{"formula": "rock-salt SnTe", "sg": "Fm-3m", "case": "at 1.5 GPa", "measured": "SnTe (Fm-3m) at ambient pressure: volume = 31.11 Å³/atom (diffraction)", "xc": "PET-OMat-S (machine-learned potential)", "volume per atom [A^3/atom]": 31.7}
{"formula": "Mn3Co3Sn2", "sg": "Amm2", "case": "biaxial ε∥ = -3%, (001) plane", "xc": "PBE", "volume per atom [A^3/atom]": 13.4}